{"formula": "TiIrCdAl", "sg": "F-43m", "xc": "r²SCAN", "D_calc [g/cm³]": 10.01, "average nearest-neighbor distance ⟨dNN⟩ [Å]": 2.734, "length of lattice vector a [Å]": 6.314, "mean bond length between the Cd site and its 8 nearest neighbours [Å]": 2.734}
{"formula": "ordered In0.5Ga0.5P0.5Sb0.5", "sg": "Pmm2", "case": "+3% equibiaxial strain in (100), other strain components zero", "xc": "GGA-PBEsol", "elastic strain energy [meV/atom]": 19.81, "average in-plane normal stress (+ tensile, − compressive) [GPa]": 3.756}
{"formula": "PdTe5", "sg": "P2/m", "xc": "v2-sregTM", "electronic density of states near the Fermi level (within about 0.4 eV) [states/eV per atom]": 0.427}
{"formula": "MgLa2FeSe6", "sg": "R-3", "xc": "r²SCAN", "remark": "doubtful", "average volume per atom [Å³/atom]": 24.6}
{"formula": "ZnSiN2", "sg": "R3m", "case": "at 10 GPa", "xc": "DSH", "theoretical VBM–CBM gap [eV]": 2.59}
{"formula": "Sr3Ag2Cd2P4", "sg": "P-3m1", "xc": "GGA-PBEsol", "D_calc [g/cm³]": 5.481, "average nearest-neighbor distance ⟨dNN⟩ [Å]": 2.721, "length of lattice vector a [Å]": 4.337, "unit-cell parameter c [Å]": 15.39, "mean bond length between the Cd site and its 4 nearest neighbours [Å]": 2.656}
{"formula": "Cd2HgAsI3", "sg": "Pm", "xc": "GGA-PBEsol", "average volume per atom [Å³/atom]": 37.3}
{"formula": "rock-salt GaN", "sg": "Fm-3m", "case": "(111)-plane biaxial strain: -2%", "xc": "DSH", "theoretical minimum direct band gap [eV]": 4.688, "observed": "unstrained GaN (wurtzite, P63mc): band gap = 3.4 eV (optical)"}
{"formula": "Zn3V2O8", "sg": "P-1", "xc": "GGA-PBEsol", "minimum optical phonon frequency ω_min at the Γ point (imaginary modes negative) [cm-1]": 61.68}
{"formula": "Zn2Si", "sg": "Fm-3m", "xc": "LDA", "remark": "doubtful", "electronic density of states near the Fermi level (within about 0.4 eV) [states/eV per atom]": 0.274}
{"formula": "Ta2O5", "sg": "C2/m", "case": "+2% biaxial strain in the (100) plane", "xc": "GGA-PBEsol", "static dielectric constant ε0": 14.9, "observed": "unstrained Ta2O5 (phase not stated): static permittivity = 25 (bulk material)"}
{"formula": "NbWMo4", "sg": "Cmmm", "xc": "GGA-PBEsol", "B0 [GPa]": 271}